Computed values

| crystal | space group | case | functional | remark | result | observed |
|---|---|---|---|---|---|---|
| hexagonal Mo2ScB6 | P6/mmm, #191 | - | HSE12 | - | theoretical band gap 0.00 eV | - |
| Ba2RuCdO6 | Fm-3m | - | MACE-MPA-0 (machine-learned potential) | without LO-TO splitting | highest zone-center phonon 698 cm⁻¹ | - |
| tetragonal Mn2BaPSb | I4mm, #107 | spin-unpolarized | PBEsol | - | lattice constant a 3.742 Å; lattice constant c 14.28 Å; density 6.645 g/cm³; mean distance to the nearest neighbour 2.490 Å | - |
| KLaNb2O6 | I-42m | - | r2SCAN | - | density of states within about 0.2 eV of the Fermi level 0.281 states/eV per atom | - |
| monoclinic MoSnSe4 | Cm, #8 | pressurized to 2 GPa | rev-vdW-DF2 | - | volume 22.2 Å³ per atom | - |
| rhombohedral ZnCuNiY | R3m, #160 | +1% [11-20] uniaxial strain | CHGNet 0.3.0 (machine-learned potential) | - | volume 17.2 Å³ per atom | - |
| AuCu3-type Tl3Y | Pm-3m, #221 | - | SevenNet-l3i5 (machine-learned potential) | - | volume 27.3 Å³ per atom | volume = 25.71 Å³/atom (diffraction) |
| hexagonal Co3Re | P63/mmc, #194 | - | PBEsol | - | bulk modulus 315 GPa | - |